{"compound": "Ta7ZrC8", "space_group": "No. 10", "system": "at p = 5 GPa", "method": "optB88-vdW", "density of states N(E) averaged over approximately EF ± 0.4 eV [states/eV per atom]": 0.312}
{"compound": "ordered Mg2Ge0.5Si0.5O4", "space_group": "No. 12", "method": "PBE", "static dielectric constant ε0": 10.7}
{"compound": "AlBi2ScO6", "space_group": "No. 148", "method": "MACE-MPA-0 (machine-learned potential)", "mean atomic volume [Å³ per atom]": 12.8}
{"compound": "ordered ZrSe0.5Te1.5", "space_group": "No. 156", "system": "P3m1 ordering, 20% unlike pairs", "method": "PBE+D3(BJ)", "a-axis lattice constant [Å]": 3.818, "cell parameter along the c axis [Å]": 13.31, "theoretical density [g/cm3]": 6.367, "mean nearest-neighbour (NN) spacing [Å]": 2.834}
{"compound": "TiBrCl", "space_group": "No. 129", "method": "SevenNet-l3i5 (machine-learned potential)", "mean atomic volume [Å³ per atom]": 23.2}
{"compound": "NiCo3Si8", "space_group": "No. 65", "system": "uniaxial strain ε = +4.5% along [100]", "method": "PBE", "theoretical band gap [eV]": 0.00}
{"compound": "ordered MoS0.75SeTe0.25", "space_group": "No. 6", "method": "PBE+D3(BJ)", "a-axis lattice constant [Å]": 5.627, "cell parameter along the b axis [Å]": 3.255, "cell parameter along the c axis [Å]": 12.62, "theoretical density [g/cm3]": 6.632, "mean nearest-neighbour (NN) spacing [Å]": 2.469, "conventional-cell β [degrees]": 90.64}
{"compound": "ordered Mg0.375Zn0.25Cd0.375Se", "space_group": "No. 6", "system": "constrained to the Mg3Zn2Cd3S8 lattice", "method": "LDA", "conduction-band effective mass [m0]": 0.10}
{"compound": "alpha-Zr", "space_group": "P63/mmc", "system": "-3% biaxial strain in the (10-10) plane", "method": "r²SCAN", "mean atomic volume [Å³ per atom]": 22.8, "expt.": "unstrained Zr (P63/mmc): volume = 23.28 Å³/atom (diffraction)"}
{"compound": "ZnMg6S7", "space_group": "No. 166", "system": "under uniaxial strain of +2% in the [0001] direction, other dimensions fixed", "method": "r2SCAN+D3(BJ)", "hole effective mass mh* harmonically averaged over directions [m0]": 0.994}
{"compound": "γ′-PdFe3N", "method": "HSE03", "net magnetization [μ_B/atom]": 1.80}
{"compound": "BiTiPb2O6", "space_group": "No. 225", "system": "at p = 4 GPa", "method": "PBEsol", "density of states N(E) averaged over approximately EF ± 0.2 eV [states/eV per atom]": 0.200}
{"compound": "Ga2Al2SnO8", "space_group": "C2/m", "system": "-1% biaxial strain in the (100) plane", "method": "r²SCAN", "mean atomic volume [Å³ per atom]": 11.0}
{"compound": "ReVS3Te", "space_group": "No. 156", "method": "PBE+D3(BJ)", "theoretical density [g/cm3]": 6.800, "mean nearest-neighbour (NN) spacing [Å]": 2.419, "a-axis lattice constant [Å]": 3.289, "cell parameter along the c axis [Å]": 12.02, "mean V-site bond distance (CN = 6) [Å]": 2.502}
{"compound": "tetragonal BaTiO3", "space_group": "P4mm", "system": "+1.5% biaxial strain in the (001) plane, other dimensions held", "method": "PBEsol", "strain energy per atom [meV/atom]": 7.389, "half-trace of the in-plane stress tensor (compression negative) [GPa]": 5.899}
{"compound": "Co2Ru", "space_group": "No. 164", "method": "LDA", "density of states N(E) averaged over approximately EF ± 0.2 eV [states/eV per atom]": 1.544, "mean magnitude of the group velocity on the Fermi surface [10⁵ m/s]": 3.130, "spin polarisation of the electronic states near the Fermi level [%]": -21.22, "maximum atom-resolved spin moment [Bohr magnetons]": 1.325}
{"compound": "MgReSbBi", "space_group": "No. 139", "method": "PW91", "ΔHf [eV atom⁻¹]": 0.41}
{"compound": "Al3Ni2", "space_group": "No. 164", "system": "constrained to the Pt2Al3 lattice", "method": "PBE", "density of states N(E) averaged over approximately EF ± 0.2 eV [states/eV per atom]": 0.302}
{"compound": "TaSiC2", "space_group": "No. 156", "system": "P3m1 ordering, 25% unlike pairs", "method": "PBE", "mean atomic volume [Å³ per atom]": 12.4}
{"compound": "Be3HgCdSe5", "space_group": "No. 44", "system": "uniaxial strain ε = -2.4% along [100]", "method": "PBE", "hole effective mass mh* harmonically averaged over directions [m0]": 0.298, "strain energy per atom [meV/atom]": 3.310, "uniaxial stress (tension positive) [GPa]": -2.056}
{"compound": "Ga2VSc", "space_group": "No. 47", "method": "MACE-MPA-0 (machine-learned potential)", "ΔHf [eV atom⁻¹]": -0.31}
{"compound": "TiO2", "space_group": "P3121", "system": "+2% biaxial strain in the (0001) plane", "method": "PBEsol", "(0001) out-of-plane strain [%]": -2.653}
{"compound": "Al3YC3", "space_group": "No. 194", "method": "PET-OMAD-S (machine-learned potential)", "mean atomic volume [Å³ per atom]": 12.4}
{"compound": "ZnAgLa2", "space_group": "No. 123", "method": "PET-OMat-S (machine-learned potential)", "softest optical mode frequency at q = 0 (negative if unstable) [1/cm]": 70.67}
{"compound": "HgZn2S2Se", "space_group": "Imm2", "method": "PET-MAD-S 1.6 (machine-learned potential)", "softest optical mode frequency at q = 0 (negative if unstable) [1/cm]": 25.67}
{"compound": "NbYO4", "space_group": "No. 4", "system": "at p = 6 GPa", "method": "HSE06", "theoretical lowest direct bandgap [eV]": 3.987, "expt.": "NbYO4 (C2/c) at ambient pressure: band gap = 4.1 eV"}
{"compound": "PtPdGe", "space_group": "No. 6", "system": "(010) biaxial strain, ε = +1.6%", "method": "PBE", "a-axis lattice constant [Å]": 6.850, "cell parameter along the b axis [Å]": 3.436, "cell parameter along the c axis [Å]": 6.888, "theoretical density [g/cm3]": 13.23, "mean nearest-neighbour (NN) spacing [Å]": 2.554, "shortest bond length from Pt to its first coordination sphere [Å]": 2.500}
{"compound": "NiAgCo6", "space_group": "No. 187", "method": "LDA", "density of states N(E) averaged over approximately EF ± 0.2 eV [states/eV per atom]": 0.877, "spin polarisation of the electronic states near the Fermi level [%]": -65.10, "maximum atom-resolved spin moment [Bohr magnetons]": 1.691}
{"compound": "Zn2As2O7", "space_group": "No. 12", "method": "PET-OMat-S+D3(BJ) (machine-learned potential)", "mean atomic volume [Å³ per atom]": 12.2, "expt.": "Zn2As2O7 (C2/c): volume = 12.13 Å³/atom (240 K, diffraction)"}
{"compound": "SiC3", "space_group": "No. 44", "system": "uniaxial strain ε = +1% along [100]", "method": "HSE06@PBE", "theoretical band gap [eV]": 1.51}
{"compound": "AuBSe2", "space_group": "No. 156", "system": "(0001) biaxial strain, ε = -3%", "method": "PBE+D3(BJ)", "(0001) out-of-plane strain [%]": 0.837}
{"compound": "HfSi3O8", "space_group": "Immm", "method": "PBE", "remark": "doubtful: it includes the strain energy of another functional's geometry", "ΔHf [eV atom⁻¹]": -2.67}